DFT results

When the (100) face of rutile-type SiO2 (6.3 Å thick layer) is calculated with HSE06@PBE, the computed band gap is 6.70 eV. In the lab, bulk SiO2 (P42/mnm) shows an optical gap of 8.75 eV (single crystal, 290 K, optical absorption threshold).

We ran revPBE on the (100) face of tetragonal FeCoNi (space group I4mm) (3.7 Å thick layer) and found that its computed band gap is 0.00 eV.

We ran PBE0@PBE on trigonal CaCd2P2 (space group P-3m1) and found that its computed band gap is 2.20 eV. In experiments on it, the band gap is 1.58 eV (powder, photoluminescence).

We ran DFT-PBE on the (010) surface of AuCuIn8 (space group C222) (12.2 Å film) and found that its computed band gap is 0.00 eV.

We ran PW91 on orthorhombic ordered Sn0.25Si0.75 (space group Cmcm) and found that its computed band gap is 0.00 eV.

When baddeleyite (ZrO2) is calculated with DFT-PBEsol, the computed band gap is 3.59 eV. In the lab, ZrO2 (P21/c) shows a band gap of 5.5 eV.

When the (11-20) face of trigonal InGaAlAs3 (space group P3m1) (4.2 Å thick layer) is calculated with HSE06@PBE, the computed band gap is 2.41 eV.

We ran DFT-PBE on InGa3Sb4 (space group Amm2) and found that its computed band gap is 0.00 eV. In experiments on Ga0.75In0.25Sb (alloy, F-43m), the band gap is 0.5 eV (polycrystal, 300 K, electrical and optical).

When the (0001) face of ilmenite CdSnO3 (space group R-3) (5.0 Å thick layer) is calculated with DFT-PBE, the computed band gap is 2.02 eV. Experimentally, bulk CdSnO3 (ilmenite, R-3) has a band gap of 3.07 eV.

We ran WC on the (100) face of monoclinic CoCu4 (space group C2/m) (7.3 Å thick layer) and found that its computed band gap is 0.00 eV.

We ran HSEsol on the (10-10) face of lonsdaleite (C) (8.7 Å thick hydrogen-passivated film) and found that its computed band gap is 2.88 eV. As measured, bulk C (diamond, Fd-3m) has a band gap of 5.47 eV (300 K).

We ran DFT-PBE on the (11-20) face of ferroelectric LiNbO3 (space group R3c) (10.3 Å thick layer) and found that its computed band gap is 3.13 eV. When LiNbO3 (R3c) is measured, the optical gap is 3.72 eV (single crystal, undoped).